{"compound": "Co4Rh4W", "space_group": "Cm, no. 8", "system": "(100) biaxial strain, ε = -1%", "method": "PBEsol", "unit-cell edge length a [Å]": 11.05, "lattice parameter b [Å]": 3.596, "cell length c [Å]": 7.728, "mass per unit volume [g/cc]": 12.56, "average nearest-neighbor distance ⟨d_NN⟩ [Å]": 2.532, "minimum first-shell distance around Rh [Å]": 2.501}
{"compound": "Mo2S2Se4W", "space_group": "Cm, no. 8", "system": "(001) biaxial strain, ε = -3.6%", "method": "HSE06+D3", "unit-cell edge length a [Å]": 15.37, "lattice parameter b [Å]": 3.110, "cell length c [Å]": 7.546, "mass per unit volume [g/cc]": 7.553, "average nearest-neighbor distance ⟨d_NN⟩ [Å]": 2.435, "minimum first-shell distance around Se [Å]": 2.476}
{"compound": "Bi2O9Si3", "space_group": "P63/m, no. 176", "system": "ε_[1-100] = +1.2%, uniaxial", "method": "r2SCAN", "unit-cell edge length a [Å]": 6.896, "cell length c [Å]": 9.477, "mass per unit volume [g/cc]": 5.534, "average nearest-neighbor distance ⟨d_NN⟩ [Å]": 1.695, "minimum first-shell distance around Si [Å]": 1.613, "longest Si–X distance (X = first-shell neighbor) [Å]": 1.650}
{"compound": "Ag3Hf3Hg2MgTi3", "space_group": "Cmm2, no. 35", "system": "ε_[010] = -0.5%, uniaxial", "method": "r2SCAN", "unit-cell edge length a [Å]": 4.357, "lattice parameter b [Å]": 13.02, "cell length c [Å]": 8.086, "mass per unit volume [g/cc]": 10.34, "average nearest-neighbor distance ⟨d_NN⟩ [Å]": 2.886, "minimum first-shell distance around Mg [Å]": 2.822}
{"compound": "AgAu3Hg4S4", "space_group": "P-1", "system": "-1.5% biaxial strain in the (100) plane", "method": "HSE06", "unit-cell edge length a [Å]": 6.670, "lattice parameter b [Å]": 6.938, "cell length c [Å]": 7.479, "mass per unit volume [g/cc]": 8.787, "average nearest-neighbor distance ⟨d_NN⟩ [Å]": 2.355, "minimum first-shell distance around Hg [Å]": 2.431}
{"compound": "Mo3SSe5", "space_group": "Cm, no. 8", "method": "r²SCAN+D3(BJ)", "unit-cell edge length a [Å]": 13.03, "lattice parameter b [Å]": 3.283, "cell length c [Å]": 9.961, "mass per unit volume [g/cc]": 6.581, "average nearest-neighbor distance ⟨d_NN⟩ [Å]": 2.482, "interaxial angle β in the conventional cell [deg]": 122.1}
{"compound": "Al4As4InSb", "space_group": "I-4m2, no. 119", "system": "(001) biaxial strain, ε = +1.6%", "method": "HSE06", "unit-cell edge length a [Å]": 4.207, "cell length c [Å]": 28.83, "mass per unit volume [g/cc]": 4.192, "average nearest-neighbor distance ⟨d_NN⟩ [Å]": 2.523, "minimum first-shell distance around In [Å]": 2.629, "longest In–X distance (X = first-shell neighbor) [Å]": 2.629}
{"compound": "In7La4Li2MgPt2", "space_group": "P1, no. 1", "system": "(001) biaxial strain, ε = -1.5%", "method": "r2SCAN", "unit-cell edge length a [Å]": 5.871, "lattice parameter b [Å]": 8.702, "cell length c [Å]": 8.817, "mass per unit volume [g/cc]": 7.807, "average nearest-neighbor distance ⟨d_NN⟩ [Å]": 2.865, "longest Li–X distance (X = first-shell neighbor) [Å]": 3.426}
{"compound": "NaBaLaBr6", "space_group": "P3", "system": "+1% biaxial strain in the (0001) plane", "method": "HSE06", "unit-cell edge length a [Å]": 8.264, "cell length c [Å]": 4.744, "mass per unit volume [g/cc]": 4.609, "average nearest-neighbor distance ⟨d_NN⟩ [Å]": 3.143, "minimum first-shell distance around La [Å]": 3.145, "longest La–X distance (X = first-shell neighbor) [Å]": 3.176}
{"compound": "IMgO6Tl", "space_group": "P312, no. 149", "method": "r2SCAN", "unit-cell edge length a [Å]": 5.179, "cell length c [Å]": 4.688, "mass per unit volume [g/cc]": 6.885}
{"compound": "SiSn", "space_group": "I-4", "system": "+1.6% biaxial strain in the (001) plane", "method": "HSE06", "unit-cell edge length a [Å]": 9.598, "cell length c [Å]": 5.908, "mass per unit volume [g/cc]": 4.479, "average nearest-neighbor distance ⟨d_NN⟩ [Å]": 2.527, "minimum first-shell distance around Sn [Å]": 2.615, "longest Sn–X distance (X = first-shell neighbor) [Å]": 2.797}
{"compound": "Mg2ZnAl", "space_group": "P63/mmc", "method": "r2SCAN", "unit-cell edge length a [Å]": 4.451, "cell length c [Å]": 8.813, "mass per unit volume [g/cc]": 3.097, "average nearest-neighbor distance ⟨d_NN⟩ [Å]": 2.746, "minimum pair distance r_min around Zn sites [Å]": 2.570}
{"compound": "ZrV2N", "space_group": "P4/nmm", "method": "r2SCAN", "unit-cell edge length a [Å]": 3.205, "cell length c [Å]": 10.14, "mass per unit volume [g/cc]": 6.603, "average nearest-neighbor distance ⟨d_NN⟩ [Å]": 2.210}
{"compound": "AsGa2Sb", "space_group": "Fdd2, no. 43", "system": "I-4 ordered phase", "method": "r2SCAN", "unit-cell edge length a [Å]": 8.351, "lattice parameter b [Å]": 8.358, "cell length c [Å]": 11.75, "mass per unit volume [g/cc]": 5.444, "average nearest-neighbor distance ⟨d_NN⟩ [Å]": 2.513}
{"compound": "Ti2N2S", "space_group": "Cmc21", "system": "+2% uniaxial strain along [001]", "method": "r2SCAN", "unit-cell edge length a [Å]": 11.37, "lattice parameter b [Å]": 5.899, "cell length c [Å]": 5.439, "mass per unit volume [g/cc]": 2.837, "average nearest-neighbor distance ⟨d_NN⟩ [Å]": 1.973, "minimum first-shell distance around Ti [Å]": 1.895}
{"compound": "AlAs3Ga4N2", "space_group": "R3m, no. 160", "method": "r2SCAN", "unit-cell edge length a [Å]": 3.672, "cell length c [Å]": 45.53, "mass per unit volume [g/cc]": 5.235, "average nearest-neighbor distance ⟨d_NN⟩ [Å]": 2.170}
{"compound": "Ca3Ti2O7", "space_group": "Cmc21", "system": "+1.5% biaxial strain in the (001) plane", "method": "r2SCAN", "unit-cell edge length a [Å]": 19.75, "lattice parameter b [Å]": 5.497, "cell length c [Å]": 5.375, "mass per unit volume [g/cc]": 3.732, "average nearest-neighbor distance ⟨d_NN⟩ [Å]": 2.051, "minimum first-shell distance around O [Å]": 1.935, "measured": "Ca3Ti2O7 (Cmc21): a = 19.507 Å (295 K, powder XRD, on the paper's own axes); unstrained Ca3Ti2O7 (Cmc21): density 3.75 g/cm³ (annealed at 1200 C)"}
{"compound": "beta-InSe", "method": "r²SCAN+D3(BJ)", "unit-cell edge length a [Å]": 4.021, "cell length c [Å]": 16.96, "mass per unit volume [g/cc]": 5.420, "average nearest-neighbor distance ⟨d_NN⟩ [Å]": 2.644, "minimum first-shell distance around In [Å]": 2.644, "longest In–X distance (X = first-shell neighbor) [Å]": 2.787, "measured": "a = 4.005, c = 16.66 Å (beta polytype, hexagonal, single crystal, X-ray diffraction), density 5.55 g/cm³ (hexagonal)"}
{"compound": "GaS2Sc4Se", "space_group": "P2/m, no. 10", "method": "r2SCAN", "unit-cell edge length a [Å]": 6.609, "lattice parameter b [Å]": 3.708, "cell length c [Å]": 6.624, "mass per unit volume [g/cc]": 4.242, "average nearest-neighbor distance ⟨d_NN⟩ [Å]": 2.648, "interaxial angle β in the conventional cell [deg]": 108.8}
{"compound": "Ca5Pb4Al", "space_group": "P4/mmm", "system": "at 0.5 GPa", "method": "r2SCAN", "remark": "doubtful: the k-mesh, or the interpolation on it, may be too coarse", "unit-cell edge length a [Å]": 3.716, "cell length c [Å]": 20.67}
{"compound": "Au2GaPb2", "space_group": "Cmc21", "system": "-0.75% uniaxial strain along [100]", "method": "r2SCAN", "unit-cell edge length a [Å]": 4.288, "lattice parameter b [Å]": 13.69, "cell length c [Å]": 8.790, "mass per unit volume [g/cc]": 11.31, "average nearest-neighbor distance ⟨d_NN⟩ [Å]": 2.713, "minimum first-shell distance around Ga [Å]": 2.590}
{"compound": "AlInSe6Zn3", "space_group": "R3, no. 146", "system": "(0001) biaxial strain, ε = +3%", "method": "HSE06", "unit-cell edge length a [Å]": 7.184, "cell length c [Å]": 19.38, "mass per unit volume [g/cc]": 4.667, "average nearest-neighbor distance ⟨d_NN⟩ [Å]": 2.448, "minimum first-shell distance around Zn [Å]": 2.420, "longest Zn–X distance (X = first-shell neighbor) [Å]": 2.597}
{"compound": "double perovskite Cl6Cs2NaSm", "system": "P = 2 GPa", "method": "PBEsol", "unit-cell edge length a [Å]": 10.47, "mass per unit volume [g/cc]": 3.777, "average nearest-neighbor distance ⟨d_NN⟩ [Å]": 2.830, "minimum first-shell distance around Cl [Å]": 2.611, "longest Cl–X distance (X = first-shell neighbor) [Å]": 2.622, "change in cell volume [%]": -7.638, "measured": "Cl6Cs2NaSm (cubic elpasolite, Fm-3m) at ambient pressure: a = 10.834 Å (300 K)"}
{"compound": "C8H6BrN3O2", "space_group": "P-1, no. 2", "system": "(001) biaxial strain, ε = +1.2%", "method": "r²SCAN+D3(BJ)", "unit-cell edge length a [Å]": 4.749, "lattice parameter b [Å]": 9.623, "cell length c [Å]": 9.582, "mass per unit volume [g/cc]": 1.958, "average nearest-neighbor distance ⟨d_NN⟩ [Å]": 1.215, "minimum first-shell distance around Br [Å]": 1.895}
{"compound": "V4W", "space_group": "R-3m, no. 166", "system": "P = 4.5 GPa", "method": "r2SCAN", "unit-cell edge length a [Å]": 4.250, "cell length c [Å]": 13.00, "mass per unit volume [g/cc]": 9.498, "average nearest-neighbor distance ⟨d_NN⟩ [Å]": 2.573, "minimum first-shell distance around V [Å]": 2.567, "longest V–X distance (X = first-shell neighbor) [Å]": 3.023}
{"compound": "OPbZr3", "space_group": "Cmcm, no. 63", "method": "PBEsol", "unit-cell edge length a [Å]": 3.471, "lattice parameter b [Å]": 11.63, "cell length c [Å]": 9.017, "mass per unit volume [g/cc]": 9.069, "average nearest-neighbor distance ⟨d_NN⟩ [Å]": 2.419}
{"compound": "HfO2Se2Zr", "space_group": "Pmm2, no. 25", "system": "P = 10 GPa", "method": "PBEsol", "unit-cell edge length a [Å]": 3.837, "lattice parameter b [Å]": 3.841, "cell length c [Å]": 7.304, "mass per unit volume [g/cc]": 7.092, "average nearest-neighbor distance ⟨d_NN⟩ [Å]": 2.170, "minimum first-shell distance around Se [Å]": 2.603}
{"compound": "Cr6InSi", "space_group": "Pm-3", "method": "r2SCAN", "unit-cell edge length a [Å]": 4.639, "mass per unit volume [g/cc]": 7.566, "average nearest-neighbor distance ⟨d_NN⟩ [Å]": 2.141, "minimum first-shell distance around Si [Å]": 2.524, "longest Si–X distance (X = first-shell neighbor) [Å]": 2.524}
{"compound": "H8NC3Cl", "space_group": "P21/c, no. 14", "system": "ε_[010] = +2.4%, uniaxial", "method": "r2SCAN", "unit-cell edge length a [Å]": 5.219, "lattice parameter b [Å]": 15.33, "cell length c [Å]": 7.467, "mass per unit volume [g/cc]": 1.246, "average nearest-neighbor distance ⟨d_NN⟩ [Å]": 1.157, "minimum first-shell distance around H [Å]": 1.040, "measured": "H8NC3Cl (P21/c): a = 5.255 Å (single crystal, 293 K, single-crystal X-ray diffraction, on the paper's own axes)"}
{"compound": "In3Pu", "space_group": "P4/mmm, no. 123", "system": "(001) biaxial strain, ε = +1.6%", "method": "PBEsol", "remark": "not the ground state", "unit-cell edge length a [Å]": 4.647, "cell length c [Å]": 4.520, "mass per unit volume [g/cc]": 10.01, "average nearest-neighbor distance ⟨d_NN⟩ [Å]": 3.241, "minimum first-shell distance around In [Å]": 3.241, "longest In–X distance (X = first-shell neighbor) [Å]": 3.286, "measured": "unstrained In3Pu (partially ordered AuCu3 type, Pm-3m): density 9.9 g/cm³ (X-ray)"}
{"compound": "AlGaN2", "space_group": "P3m1, no. 156", "system": "ordering with P3m1 symmetry, 25% of pairs unlike", "method": "r2SCAN", "unit-cell edge length a [Å]": 3.146, "cell length c [Å]": 20.36, "mass per unit volume [g/cc]": 4.745, "average nearest-neighbor distance ⟨d_NN⟩ [Å]": 1.908}
{"compound": "Cu2MnRh5", "space_group": "I4/mmm, no. 139", "method": "PBEsol", "unit-cell edge length a [Å]": 3.765, "cell length c [Å]": 14.44, "mass per unit volume [g/cc]": 11.30, "average nearest-neighbor distance ⟨d_NN⟩ [Å]": 2.606}